According to r²SCAN+rVV10, Ag$_3$CsS$_2$ in P$\bar{3}$m1 has an average volume per atom of 29.0 Å^3/atom. In the lab, Ag3CsS2 (C2/m) shows a volume of 24.09 Å³/atom (diffraction).
At the DFT-r2SCAN level, B8 BaO shows a calculated density of 6.20 g/cm3, an E$_{hull}$ (compound itself excluded from the hull) of 15 meV/atom and a cohesive energy (E$_{coh}$) of 5.18 eV per atom. In experiments on BaO (Fm-3m), the cohesive energy is 983 kJ/mol, or 5.09 eV per atom (298.15 K, enthalpy of atomisation at 298 K). In experiments on BaO (halite type, Fm-3m), the density is 6.02 g/cm³.
According to HSE06+D3, tetragonal CuO$_2$Sr has a ΔH$_f$ of -1.85 eV per atom.
At the r²SCAN+rVV10 level, Cd2AsCl2 in P21/c shows a calculated density of 4.83 g/cm3, an E$_{hull}$ (compound itself excluded from the hull) of 3 meV/atom and a cohesive energy (E$_{coh}$) of 2.58 eV per atom.
At the r²SCAN+rVV10 level, O$_6$OsRb$_2$Ta in Imma shows a maximum atomic magnetic moment μ$_{max}$ of 1.27 Bohr magnetons, a net magnetization of 0.00 T and an energy change from FM to the most stable non-FM ordering of -77 meV per magnetic atom.
According to r²SCAN+U+rVV10, CsCrCl3 in Cc has a magnetization M of 0.00 μB/atom.
At the DFT-HSE06 level, vacancy-ordered double perovskite Br$_6$Cs$_2$Ti shows a theoretical band gap of 2.76 eV. Experimentally, it has a band gap of 1.8 eV (vacancy-ordered perovskite, direct).
At the DFT-r2SCAN level, Pd6Ge2P in P-6 shows a ΔH$_f$ of -0.51 eV per atom.
At the DFT-PBE level, CsNiRhTe$_2$ in I$\bar{4}$m2 shows a magnetization M of 0.00 μB/atom.
At the DFT-PBE level, CsCl-type CdS shows a ΔH$_f$ of -0.01 eV per atom. In experiments on CdS (α (hexagonal), P63mc), the formation enthalpy is -0.84 eV/atom (298 K).
According to DFT-PBE, alpha-NaAlO2 in R-3m has a magnetization M of 0.00 μB/atom.
At the r²SCAN+U level, CrO$_3$W in R$\bar{3}$ shows a maximum atomic magnetic moment μ$_{max}$ of 2.41 Bohr magnetons, a net magnetization of 0.00 T and an energy change from FM to the most stable non-FM ordering of -264 meV per magnetic atom.